Calculated properties

[CAM-B3LYP] Ba₄Ge₃S₉Cl₂ (space group P6₃), r2SCAN+rVV10 optimized structure: theoretical least direct gap = 6.63 eV; vs experimental value: band gap = 2.91 eV (hexagonal)
[r2SCAN0] Mo₃Al₂O₁₂ (space group P2₁/c): theoretical least direct gap = 6.63 eV
[DD-RSH-CAM] MgAl2O4 spinel (space group Fd-3m), on the r2SCAN structure: theoretical least direct gap = 9.32 eV
[GGA-PBE] Ga2Sn2S5 (space group Pna21): theoretical least direct gap = 1.80 eV
[PBE0] Ce₁₅B₈N₂₅ (space group R-3c): theoretical least direct gap = 1.09 eV
[G₀W₀@r2SCAN, plus r2SCAN's shift by spin-orbit coupling] monoclinic ZnAs₂, using the r²SCAN-relaxed structure: theoretical least direct gap = 0.99 eV; vs experimental value: band gap = 0.9 eV (298 K)
[DD-RSH-CAM with spin-orbit coupling] Rb₂In₂Te₆O₁₆ (space group P-1), using the r²SCAN-relaxed structure: theoretical least direct gap = 5.82 eV
[B3LYP] lead chlorapatite (Pb₅P₃O₁₂Cl): theoretical least direct gap = 5.27 eV
[HSE06 hybrid DFT] Ir₂S₃ (space group Pbcn): theoretical least direct gap = 1.86 eV
[CAM-B3LYP] Cs2AgSbCl6 double perovskite (space group Fm-3m), on the r2SCAN+rVV10 structure: theoretical least direct gap = 5.92 eV
[PBE0] yellow-phase PbCsI₃: theoretical least direct gap = 3.96 eV
[DD-RSH-CAM with spin-orbit coupling] beta-GeS₂ (space group P2₁/c), r2SCAN+rVV10 optimized structure: theoretical least direct gap = 4.38 eV
[HSE06 hybrid DFT] double perovskite WMgBa₂O₆ (space group Fm-3m): theoretical least direct gap = 4.47 eV
[DD-r2SCANH with spin-orbit coupling] powellite (MoCaO₄), using the r²SCAN-relaxed structure: theoretical least direct gap = 6.08 eV; vs experimental value: band gap = 3.79 eV (tetragonal scheelite, powder, UV-vis diffuse reflectance)
[B3LYP] ICl (space group P2₁/c) (remark: it relaxed far from the starting structure): theoretical least direct gap = 3.49 eV
[vdW-DF2] Nb₂Tl₄S₁₁ (space group P-1): theoretical least direct gap = 1.30 eV
[HSE06 hybrid DFT] spinel CdYb₂S₄: theoretical least direct gap = 2.14 eV; vs experimental value: band gap = 2.5 eV (spinel)
[CAM-B3LYP] zircon-type YAsO4 (space group I41/amd), on the r2SCAN structure: theoretical least direct gap = 9.37 eV
[r2SCAN+D4] cubic perovskite MnRbF₃: theoretical least direct gap = 3.83 eV
[HSE06, corrected for spin-orbit coupling] ilmenite NaBiO3 (space group R-3): theoretical least direct gap = 2.88 eV
[HSE06+D3] 3R-AlCuO₂: theoretical least direct gap = 3.95 eV
[r2SCAN meta-GGA] spinel Sn₃N₄ (space group Fd-3m): theoretical least direct gap = 0.92 eV; vs experimental value: band gap = 1.6 eV (powder, soft X-ray absorption and emission spectroscopy)
[HSE06 hybrid DFT] monoclinic NiP₂ (space group C2/c): theoretical least direct gap = 1.49 eV; vs experimental value: optical gap = 0.73 eV (298 K)
[HSE06 hybrid DFT] Na₂SiO₃ (space group Cmc2₁): theoretical least direct gap = 5.99 eV
[B3LYP] Mg₁₀Si₃O₁₈H₄ (space group Pnn2): theoretical least direct gap = 7.38 eV
[HISS] Bi₂Sr₂O₅ (space group Pnma), using the r²SCAN-relaxed structure: theoretical least direct gap = 3.65 eV
[DD-RSH-CAM with spin-orbit coupling] TaTl₃S₄ (space group I-43m), r2SCAN+rVV10 optimized structure: theoretical least direct gap = 3.25 eV; vs experimental value: band gap = 2.6 eV
[HSE06 hybrid DFT] NiSO4 (space group Cmcm): theoretical least direct gap = 5.23 eV
[G₀W₀@r2SCAN] corundum-type Rh₂O₃, using the r²SCAN-relaxed structure: theoretical least direct gap = 1.80 eV; vs experimental value: Rh2O3 (III, Pbca): band gap = 1.2 eV
[BLYP] antifluorite Na₂Se (space group Fm-3m): theoretical least direct gap = 2.03 eV
[r2SCANh] α-Mn₃O₄: theoretical least direct gap = 2.27 eV
[G₀W₀@r2SCAN] AuCdCsS₂ (space group Cmme), r2SCAN+rVV10 optimized structure: theoretical least direct gap = 3.91 eV